Q: What does PBEsol give for AgAlO2 [P63/mmc] (+4.5% biaxial strain in the (0001) plane)?
A: The a-axis length is 3.012 Å, the lattice constant c is 12.02 Å, the crystallographic density Dx is 5.871 g/cm^3, the mean nearest-neighbour (NN) spacing is 1.997 Å, the shortest Al nearest-neighbour distance is 1.968 Å and the maximum distance from Al to its first-shell neighbors is 1.968 Å.
In the lab, unstrained AgAlO2 (2H, P63/mmc) shows a = 2.896, c = 12.219 Å (single crystal, X-ray diffraction).

Task: estimate the SevenNet-0 (machine-learned potential) result for cubic LaZn intermetallic [No. 221] (constrained to the YZn lattice).
Answer: bulk modulus B 76 GPa

Task: estimate the HSE06 result for cubic Si5Ge3 [No. 215].
Answer: theoretical lowest direct bandgap 1.043 eV

Q: What does PBEsol give for hexagonal CsCdBr3?
A: The wavenumber of the lowest-lying optical phonon at the Brillouin zone centre (negative if imaginary) is 20.66 cm-1, the average high-frequency dielectric constant is 3.569 and the static refractive index n(0) averaged over directions is 1.889.
As measured, it has a refractive index of 1.76 (hexagonal, at 1000 nm).

Task: estimate the rev-vdW-DF2 result for trigonal Al2B4N3P3 [No. 156].
Answer: formation energy per atom 0.00 eV per atom

Task: estimate the PBE result for orthorhombic Ba2OI2 [No. 65] (under uniaxial strain of +2% in the [010] direction).
Answer: maximum distance from Ba to its first-shell neighbors 2.629 Å and ⟨ε⊥⟩ -0.551 %

Q: What does rev-vdW-DF2 give for AgTiV2O6 [Cm] (remark: doubtful: it includes the strain energy of another functional's geometry)?
A: The formation energy per atom is -2.28 eV per atom.

Task: estimate the PBE result for trigonal calcium zinc antimonide (CaZn2Sb2) [No. 164].
Answer: a-axis length 4.496 Å, lattice constant c 7.474 Å, crystallographic density Dx 5.259 g/cm^3, mean nearest-neighbour (NN) spacing 2.823 Å, shortest Zn nearest-neighbour distance 2.721 Å and maximum distance from Zn to its first-shell neighbors 2.814 Å
Measurements on it find a = 4.434, c = 7.449 Å (trigonal CaAl2Si2 type, 173 K, single crystal x-ray diffraction).

Q: What does SevenNet-0 (machine-learned potential) give for GaBP2 [R3m]?
A: The wavenumber of the lowest-lying optical phonon at the Brillouin zone centre (negative if imaginary) is 130.5 cm-1.

Q: What does LAK give for a sheet of BiBr3?
A: The E_vac − E_VBM is 7.65 eV.

Task: estimate the PBEsol result for rhombohedral magnesium tin oxide (MgSnO3) [No. 155] (under uniaxial strain of +2.4% in the [11-20] direction).
Answer: a-axis length 5.257 Å, lattice constant c 14.11 Å, crystallographic density Dx 5.549 g/cm^3, mean nearest-neighbour (NN) spacing 2.047 Å, shortest O nearest-neighbour distance 2.041 Å and maximum distance from O to its first-shell neighbors 2.238 Å

Q: What does LDA give for AlB2-type YB2 [No. 191] (under uniaxial strain of -3% in the [11-20] direction)?
A: The N(E) within ~0.2 eV of EF is 0.371 states/eV per atom, the ⟨vF⟩ is 5.619 10⁵ m/s, the strain energy per atom is 13.24 meV atom⁻¹ and the tension-positive uniaxial stress is -11.75 GPa.